Simulation summary

Formula & Space group & experiment & Functional & Calculated bandgap energy [eV] \\
\hline
Ag$_3$GaI$_6$ & C2 & - & hybrid DFT (HSE06) & 2.53 \\
CaBe$_4$CN$_2$ & Amm2 & - & hybrid DFT (HSE06) & 2.38 \\
perovskite calcium metaplumbate & - & - & hybrid DFT (HSE06) & 1.71 \\
La$_2$Re$_2$O$_7$ & Cmc2$_1$ & - & hybrid DFT (HSE06) & 2.44 \\
MnTiN$_2$ & Pna2$_1$ & - & DFT (r2SCAN) & 1.44 \\
lithium gallium sulfide & I$\bar{4}$2d & LiGaS2 (Pna21): optical gap = 4.02 eV (at 80 K, from a Tauc plot of absorption, on a single crystal) & r2SCANh & 3.50 \\
NiTh$_3$SiO$_5$ & P4/nmm & - & DFT (r2SCAN) & 0.00 \\
Os$_2$HfSi & Fm$\bar{3}$m & - & hybrid DFT (HSE06) & 1.12 \\
Li$_3$CaV$_3$O$_3$H$_9$F$_{23}$ & P3 & - & hybrid DFT (HSE06) & 5.77 \\
ordered CrSe$_{1.5}$S$_{0.5}$ & Pm & - & r2SCAN+rVV10 & 0.00 \\
rhombohedral BiAlO$_3$ & R3c & - & r2SCAN+rVV10 & 3.35 \\
Y$_2$Zn$_2$Se$_5$ & C2/m & - & r2SCAN+rVV10 & 2.03 \\